Computed values

rhombohedral MgNi$_4$S$_8$ (space group R-3m), neutral nickel monovacancy (site 2 of 2), 26-atom supercell / DFT (LDA) / density of states within about 0.4 eV of the Fermi level 0.537 states/eV per atom
BiS$_2$Sc$_3$Se$_2$Te$_2$, isolated sheet / DFT-PBE / energy of mixing from BiSc3Se2Te4 and BiSc3Se2S4 as such sheets 14.48 meV/atom
orthorhombic ordered Zr$_{0.5}$Ti$_{0.5}$O$_2$(010) (space group P2$_1$2$_1$2), 10.3 Å slab / WC / calculated smallest direct gap 2.929 eV; vs expt.: bulk Zr0.5Ti0.5O2 (alloy, Pbcn): band gap 3.65 eV (diffuse reflectance at room temperature)
SiGe5C4 (space group Cm) / PET-OMAD-S (machine-learned potential) / volume 13.4 Å³/atom